{"compound": "MgBe2P2 (10-11) surface", "space_group": "P-3m1, No. 164", "system": "14.0 Å thick", "method": "SOGGA", "ionization energy [eV]": 4.1}
{"compound": "CaMg2S3 (010) surface", "space_group": "Immm, No. 71", "system": "10.8 Å thick", "method": "HSE06", "average nearest-neighbor distance ⟨d_NN⟩ [angstrom]": 2.613, "film thickness t from the outermost nuclear positions [angstrom]": 8.257, "shortest interatomic distance [angstrom]": 2.547}
{"compound": "SrCa5Pt3Li3", "space_group": "Cm, No. 8", "method": "PET-OMat-S (machine-learned potential)", "polycrystalline shear wave velocity [km s⁻¹]": 1.759, "Θ_D (elastic) [K]": 190.6}
{"compound": "BeCdZn2S4", "space_group": "R3m, No. 160", "system": "N_S center (next to 1 Be and 3 Zn), 1/16 substitution", "method": "r2SCAN", "remark": "doubtful: the moment doesn't fit the electron count, so bands are partly filled on this k-mesh", "M_tot per cell [Bohr magnetons]": 0.554, "maximum atom-resolved spin moment [Bohr magnetons]": 0.070}
{"compound": "Ge3Si2C", "space_group": "P3m1, No. 156", "system": "Ga_Si center (site 1 of 2), 1/18 substitution", "method": "GFN1-xTB (tight binding)", "near-Fermi-level density of states (DOS, window half-width ≈ 0.4 eV) [states/eV per atom]": 0.132}
{"compound": "As", "space_group": "P21/c, No. 14", "method": "r2SCAN+rVV10", "atomic volume [Å^3/atom]": 24, "lab value": "As (R-3m): volume = 21.52 Å³/atom (299 K, diffraction)"}
{"compound": "NbWTe4", "space_group": "P-3m1, No. 164", "system": "neutral V_W center, supercell size: 48 atoms, reference: pure elements", "method": "LDA", "remark": "doubtful: it includes the strain energy of another functional's geometry", "E_form [eV]": 2.5}
{"compound": "CuGeO3", "space_group": "C2/m, No. 12", "system": "2D form, 1L", "method": "r2SCAN", "remark": "not the ground state", "ionization energy [eV]": 6.9}
{"compound": "Ba8AuN2", "space_group": "C2/m, No. 12", "system": "Sr_Ba center (6-fold site), x_Sr = 4.17%", "method": "r2SCAN", "lattice constant a [angstrom]": 16.38, "lattice parameter b [angstrom]": 9.822, "lattice constant c [angstrom]": 7.451, "mean dopant–nearest-neighbour distance [angstrom]": 2.376, "ΔV/V (per-atom volumes) [%]": -1.067}
{"compound": "In3GaAl2P6", "space_group": "Pm, No. 6", "method": "HSE06", "theoretical widest gap in the density of states around E_F [eV]": 2.202, "theoretical highest occupied to lowest unoccupied eigenvalue gap [eV]": 2.202}
{"compound": "TaNb2Mo3", "space_group": "Pmma", "method": "HSE12s+SOC", "theoretical bandgap energy [eV]": 0.0}
{"compound": "KHS (11-20) surface", "space_group": "R3m, No. 160", "system": "4.9 Å thick", "method": "HSE06", "film thickness t from the outermost nuclear positions [angstrom]": 3.798, "shortest interatomic distance [angstrom]": 1.344}
{"compound": "LiIrBi2O6", "space_group": "R3, No. 146", "system": "Ge_Bi center (site 2 of 2), 1/6 substitution", "method": "r2SCAN", "energy of substitution [eV]": -0.1}
{"compound": "Ag4Cu5", "system": "(001) film, about 12 Å thick ({531} on the underlying cubic axes), with Al for the outermost Ag", "method": "HSE03", "theoretical bandgap energy [eV]": 0.0}
{"compound": "Sr4SbAsBr2", "space_group": "P21/m, No. 11", "method": "LDA", "theoretical bandgap energy [eV]": 0.7}
{"compound": "MgV2O4", "space_group": "I41/amd", "method": "SCAN+rVV10", "remark": "not the ground state", "near-Fermi-level density of states (DOS, window half-width ≈ 0.4 eV) [states/eV per atom]": 0.509, "spin polarisation of the electronic states near the Fermi level [%]": 99.82, "maximum atom-resolved spin moment [Bohr magnetons]": 1.835, "lab value": "ordered moment = 0.7 μB (for V, neutron diffraction)"}
{"compound": "cubic perovskite KTaO3", "system": "Rh_Ta center, 1/8 substitution", "method": "r2SCAN", "theoretical widest gap in the density of states around E_F [eV]": 1.293, "theoretical highest occupied to lowest unoccupied eigenvalue gap [eV]": 0.000, "lab value": "undoped KTaO3 (perovskite, Pm-3m): band gap = 3.6 eV"}
{"compound": "PtSbAs", "space_group": "P213", "system": "(001) surface, 6.2 Å film", "method": "HSE06", "E_vac − E_CBM [eV]": 4.5}
{"compound": "Ti3PtSi4", "space_group": "Pm", "system": "Mo substituting for Ti (site 3 of 3), 1 in 12", "method": "optB88-vdW", "remark": "doubtful: it includes the strain energy of another functional's geometry", "energy of substitution [eV]": 1.1}
{"compound": "Sc6ZnAl5", "space_group": "Cmmm, No. 65", "system": "neutral N_i center, supercell size: 36 atoms, reference: pure elements", "method": "PBEsol", "E_form [eV]": -2.9}
{"compound": "ordered Sc0.75In0.25N", "space_group": "Cmmm, No. 65", "system": "Zr_Sc center (site 3 of 3), 1/12 substitution", "method": "r2SCAN", "energy of substitution [eV]": 0.4}
{"compound": "ordered W0.875Mo0.125", "space_group": "Im-3m, No. 229", "system": "neutral V_W center (next to 2 Mo and 6 W), 32-atom cell, Mo-rich growth conditions", "method": "HSE06", "remark": "doubtful: it includes the strain energy of another functional's geometry", "E_form [eV]": 4.2}
{"compound": "Pd12Ag3Cu", "space_group": "P4/mmm, No. 123", "system": "neutral Pd_Ag center (site 1 of 2), calculated in a cell of 32 atoms", "method": "PBEsol", "near-Fermi-level density of states (DOS, window half-width ≈ 0.4 eV) [states/eV per atom]": 1.142}
{"compound": "HfSn2PtSe8", "space_group": "Cm, No. 8", "system": "2D form, 1L", "method": "HLE17", "ionization energy [eV]": 7.2}